TiPd$_{2}$O$_{6}$ (P$\bar{3}$1m) | GGA-PBEsol (remark: without LO-TO splitting) | maximum zone-center phonon frequency (no LO-TO splitting) 702 1/cm
Ni$_{3}$ZnAl$_{2}$ (P4/mmm) | GAM | E$_{form}$ -0.54 eV atom⁻¹
Al$_{2}$NP (R3m) | GGA-PBEsol (remark: without LO-TO splitting) | maximum zone-center phonon frequency (no LO-TO splitting) 640 1/cm
BeGaAlSe$_{4}$ (I$\bar{4}$) | HSE | a-axis lattice constant 5.432 Å | c-axis length 10.68 Å | ρ 4.443 g/cm³ | mean NN distance 2.294 Å | minimum distance from Al to its nearest neighbors 2.404 Å | d$_{max}$ from Al to its first coordination shell 2.404 Å
Ti$_{2}$PtIrCu$_{2}$Al$_{2}$ (P$\bar{4}$m2) | SevenNet-0 (machine-learned potential) (remark: doubtful: it relaxed to a cell whose proportions differ from the given one's by over 8%) | lowest zone-center optical phonon frequency (negative if imaginary) 29.66 1/cm
Nb$_{3}$Ru$_{4}$Mo (P4/mmm) | PET-OMat-S (machine-learned potential) | lowest zone-center optical phonon frequency (negative if imaginary) 40.25 1/cm
GaAlN2 (R-3m), at 8 GPa | r²SCAN | mean atomic volume 8.6 Å3/atom
Na$_{2}$CdBr$_{4}$ (Cmmm) | r2SCAN+D4 | electron effective mass m* 0.39 mₑ
CdGaSbTe (R3m), biaxially strained by +1.5% in the (0001) plane | r²SCAN | ε$_{⊥}$ (normal to the (0001) plane) -0.828 %
HfSn2Te6 (R-3), at 2 GPa | HSE06+D3(BJ) (remark: without LO-TO splitting) | maximum zone-center phonon frequency (no LO-TO splitting) 195 1/cm
Sr2Bi2S7 (Imma) | r²SCAN (remark: without LO-TO splitting) | maximum zone-center phonon frequency (no LO-TO splitting) 292 1/cm
rock-salt CdS (Fm-3m), +1% biaxial strain in the (110) plane, other dimensions held | HISS (remark: without LO-TO splitting) | maximum zone-center phonon frequency (no LO-TO splitting) 118 1/cm [experiment: CdS (F-43m): highest zone-centre phonon = 246 cm⁻¹ (film, 4.1 nm, 100 K, in situ resonant Raman)]